Computed values

formula & space group & case & method & remark & result & observed \\
\hline
La$_2$Rh & Pnnm & - & r2SCAN meta-GGA & - & average volume per atom 32.9 Å³/atom & - \\
Y2LuGaN & P4/mmm & - & DFT (PBEsol) & - & C$_{33}$ 218.0 GPa; C$_{44}$ 68.76 GPa; isotropically averaged Drude plasma energy 3.325 eV; in-plane Drude plasma frequency 3.347 eV; unscreened plasma frequency along c 3.279 eV; orientationally averaged ρλ figure of merit 21.79 10⁻¹⁶ Ω m² & - \\
As$_2$Ni$_2$Zr & P$\bar{3}$m1 & - & HSE06 hybrid DFT & - & average volume per atom 15.9 Å³/atom & - \\
Al$_4$BGaP$_6$ & Cm & - & PET-MAD-S 1.6 (machine-learned potential) & - & K$_0$ 89 GPa & - \\
PtCdAg2 & P-6m2 & - & SevenNet-0 (machine-learned potential) & - & Hill shear modulus 21.02 GPa; Hill Young's modulus E$_H$ 59.25 GPa; C$_{11}$ 169.2 GPa; C$_{12}$ 113.3 GPa; C$_{13}$ 80.27 GPa; C$_{33}$ 124.7 GPa & - \\
MgO$_3$Zn$_2$ & I4/mmm & +0.8% biaxial strain in the (001) plane & DFT (PBEsol) & - & average volume per atom 9.7 Å³/atom & - \\
ordered GeSe$_{0.5}$Te$_{0.5}$ & R$\bar{3}$m & - & r2SCAN meta-GGA & - & average volume per atom 24.3 Å³/atom & - \\
Cu$_2$O$_2$S$_2$ScY & P4mm & - & HSE06 hybrid DFT & - & calculated direct band gap 2.602 eV & - \\
Cu$_2$Se$_3$Si & Imm2 & - & SevenNet-l3i5 (machine-learned potential) & - & formation energy from the elements -0.28 eV atom⁻¹ & - \\
Mg$_2$O$_4$Si & Cmc2$_1$ & at 5 GPa & r2SCAN+D3(BJ) & - & static dielectric constant κ 13.0 & Mg2O4Si (forsterite, Pnma) at ambient pressure: static permittivity = 6.2 (at 1 MHz) \\
Na2SnCl6 & P-31m & - & r2SCAN meta-GGA & - & D$_{calc}$ 2.765 g/cm³; avg. NN distance r$_{NN}$ 2.534 Å; lattice parameter a 6.628 Å; c 5.959 Å; mean Cl NN distance 2.456 Å & - \\
YSO & Cmce & - & DFT (PBEsol) & without LO-TO splitting & highest optical phonon frequency at Γ 569 cm^-1 & - \\
CaPbSnTe$_3$ & Imm2 & - & r2SCAN meta-GGA & - & average volume per atom 33.5 Å³/atom & - \\
CaCu$_2$GeS$_2$Te$_2$ & Fmm2 & - & HISS & - & conduction-band effective mass 0.52 m₀ & - \\
ZrCoAs & F-43m & - & PET-OMat-S (machine-learned potential) & - & lowest optical phonon frequency at Γ (imaginary shown as negative) 209.8 cm^-1; average lattice thermal conductivity at room temperature 18.42 W m-1 K-1; average lattice thermal conductivity of the isotopically pure crystal at room temperature 18.98 W m-1 K-1 & - \\
GaMnPt$_2$ & Fm$\bar{3}$m & - & rSCAN & - & DOS within ~0.2 eV of E$_F$ 0.451 states/eV per atom; mean Fermi velocity ⟨v$_F$⟩ 7.480 10⁵ m/s; spin polarisation near the Fermi level -17.85 %; largest single-site spin moment (m$_{max}$) 4.025 μ_B & - \\
AlB$_4$Cd & Immm & - & r2SCAN meta-GGA & - & DOS within ~0.2 eV of E$_F$ 0.135 states/eV per atom; isotropically averaged Drude plasma energy 7.386 eV; orientationally averaged ρλ figure of merit 11.61 10⁻¹⁶ Ω m² & - \\
Mg3Zn2O5 & C2/m & +1.5% biaxial strain in the (010) plane & rigid-ion Morse (force field) & - & average volume per atom 9.5 Å³/atom & - \\
Bi$_2$InOSc & P4/mmm & - & HSE06 hybrid DFT & - & lowest optical phonon frequency at Γ (imaginary shown as negative) -29.67 cm^-1 & - \\
Al$_2$CaLa & Fm$\bar{3}$m & - & DFT (PBEsol) & - & Debye temperature from elastic wave velocities 326.1 K & - \\
O$_4$SnSr$_2$ & P2$_1$/m & at 4 GPa & DD-PBE0+SOC & - & calculated direct band gap 5.473 eV & O4SnSr2 (Cmce) at ambient pressure: optical gap = 4.6 eV (roughly, at an unstated temperature, by optical absorption) \\
Al6N2P3As & P3m1 & - & revPBE0 & - & calculated direct band gap 0.986 eV & - \\
AgAuZr$_2$ & P4/mmm & - & DFT (PBEsol) & - & DOS within ~0.2 eV of E$_F$ 1.075 states/eV per atom; mean Fermi velocity ⟨v$_F$⟩ 4.554 10⁵ m/s; Hill shear modulus 36.22 GPa; Hill Young's modulus E$_H$ 99.12 GPa; C$_{11}$ 137.8 GPa; C$_{12}$ 106.1 GPa & - \\
ordered Sc$_{0.5}$Al$_{0.5}$N & P$\bar{4}$m2 & -1% biaxial strain in the (110) plane & PET-MAD-S 1.6+D3(BJ) (machine-learned potential) & - & average volume per atom 12.2 Å³/atom & - \\